Calculated properties

| crystal | symmetry | system | theory | remark | result | experiment |
|---|---|---|---|---|---|---|
| C2Cl4N3Sb | Cmcm | - | r2SCAN+D3(BJ) | - | V/N 20 Å³ per atom | - |
| Mg2In3MnS8 | R-3m | at 1 gigapascals | HSE06 hybrid DFT | - | magnetization M 0.3 μB per atom | - |
| BaCo6As2 | P4/mmm | +1.6% equibiaxial strain in (001) | DFT (PBEsol) | - | magnetization M 0.8 μB per atom | - |
| nitinol (TiNi) | R-3m | - | DFT (PBEsol) | doubtful: it relaxed to a cell whose proportions differ from the given one's by over 8% | V/N 13 Å³ per atom | TiNi (P21/m): volume 13.73 Å³/atom (diffraction) |
| Cd6S2SeTe3 | Cm | +1% equibiaxial strain in (001) | mTASK | - | electron effective mass m* 0.17 mₑ | - |
| ordered W0.75Mo0.25O3 | I4mm | at 12 gigapascals | GW (G₀W₀@HSE06) | - | computed E_g 1.5 eV | - |
| Cd3ZnS2Se2 | R-3m | - | N12 | doubtful | near-Fermi-level density of states (DOS, window half-width ≈ 0.2 eV) 0.172 states/eV per atom | - |
| Mg2PbCl6 | P-31m | - | HSE06 hybrid DFT | - | computed minimum direct band gap 5.273 eV; polycrystalline shear modulus in the Voigt-Reuss-Hill approximation 15.68 GPa; Hill-averaged Young's modulus 41.23 GPa; C11 63.29 GPa; C12 29.82 GPa; C13 26.84 GPa | - |
| V7Ni | I4/mmm | - | r2SCAN meta-GGA | - | a-axis lattice constant 4.166 Å; c 11.85 Å; crystal density 6.702 g/cm3; mean nearest-neighbour distance 2.533 Å | - |
| scandium bismuthide (ScBi) | Pm-3m | - | rMS-RPBEl | - | near-Fermi-level density of states (DOS, window half-width ≈ 0.2 eV) 1.412 states/eV per atom | - |
| Lu3O | P63/mcm | -1.6% biaxial strain in the (10-10) plane | PET-OMat-S (machine-learned potential) | - | energy relative to the unstrained structure 4.554 meV per atom; average in-plane normal stress (+ tensile, − compressive) -2.184 GPa | - |
| La3Ru2Zn4 | C2/m | - | optB88-vdW | - | computed E_g 0.0 eV | - |
| Mg4Zn3O7 | R-3m | -3% equibiaxial strain in (0001) | r2SCAN meta-GGA | - | lattice strain perpendicular to the (0001) planes 1.650 % | - |
| WNi5Al4 | P4/mmm | +1.5% equibiaxial strain in (001) | HSE06 hybrid DFT | - | V/N 12 Å³ per atom | - |
| RuGe3O8 | Immm | with the lattice vectors of RuIr3O8 | r2SCAN meta-GGA | - | magnetization M 0.2 μB per atom | - |
| BaMg2LaFe | P4/mmm | Pmmm ordering | DFT (PBEsol) | - | near-Fermi-level density of states (DOS, window half-width ≈ 0.4 eV) 0.894 states/eV per atom; relative energy E_rel (reference: P4/mmm ordering) -0.003 meV per atom | - |
| Ti3Cu4SiGe | P-62m | - | DFT (PBEsol) | - | V/N 14 Å³ per atom | - |
| Mg2GdLi | I4/mmm | with the lattice vectors of Mg2GdAg | HSEsol | - | magnetization M 0.0 μB per atom | - |
| ordered Ir3Sn0.5Ge0.5 | P4/nbm | - | MS1 | - | near-Fermi-level density of states (DOS, window half-width ≈ 0.4 eV) 0.646 states/eV per atom | - |
| CsAuBr2 | P4/nmm | - | HSE06 hybrid DFT | - | computed E_g 1.8 eV | - |
| Ba3Zn2Sn4 | C2/m | - | SevenNet-l3i5 (machine-learned potential) | - | lowest optical-branch frequency at the BZ center (negative for an imaginary mode) 18.75 cm-1 | - |
| Ag2SiS3 | P2_1/c | +2% equibiaxial strain in (001) | r2SCAN meta-GGA | - | hole effective mass m_h* harmonically averaged over directions 2.501 mₑ; energy relative to the unstrained structure 2.904 meV per atom; average in-plane normal stress (+ tensile, − compressive) 1.107 GPa | - |
| Zn3Hg5Se4Te4 | Cm | P1 chemical order, 58% hetero-pairs | Stillinger-Weber (force field) | - | E − E(Cm order, 58% unlike pairs) 0.000 meV per atom | - |
| TaNbWMo | F-43m | under uniaxial strain of +1.5% in the [001] direction | MS2 | - | V/N 17 Å³ per atom | - |
| body-centered cubic silver | - | - | HSE12s | - | near-Fermi-level density of states (DOS, window half-width ≈ 0.2 eV) 0.244 states/eV per atom; average Fermi velocity 16.08 10⁵ m/s | - |
| PtPd3Ni4 | I4/mmm | +1.5% equibiaxial strain in (001) | TM | - | near-Fermi-level density of states (DOS, window half-width ≈ 0.2 eV) 1.296 states/eV per atom; spin polarization P close to the Fermi level -72.25 %; maximum site-projected spin moment 0.803 μ_B | - |
| NbCu2 | P6/mmm | - | HSE06 hybrid DFT | - | computed E_g 0.0 eV | - |
| Ba3Cu6SiGe2 | C2/m | +1.5% equibiaxial strain in (001) | HSE06 hybrid DFT | doubtful | energy relative to the unstrained structure 5.002 meV per atom | - |
| TiV2Mn | Fm-3m | with the lattice vectors of TiV2Mo | r2SCAN+SOC | doubtful: the run may have ended in a false, metastable or unconverged electronic or spin state | near-Fermi-level density of states (DOS, window half-width ≈ 0.2 eV) 1.459 states/eV per atom; maximum site-projected spin moment 0.750 μ_B; largest orbital moment magnitude on any atom 0.011 μ_B | - |
| SrNi3B | Imma | - | DFT (PBEsol) | - | lowest optical-branch frequency at the BZ center (negative for an imaginary mode) 110.2 cm-1 | - |
| Ba2CrNbO6 | Fm-3m | +1.6% uniaxial strain along [111] | DFT (PBEsol) | not the ground state | magnetization M 0.3 μB per atom | - |
| Ag5Cu3 | P2/m | +1.6% biaxial strain in the (001) plane | DFT (PBEsol) | - | V/N 15 Å³ per atom | - |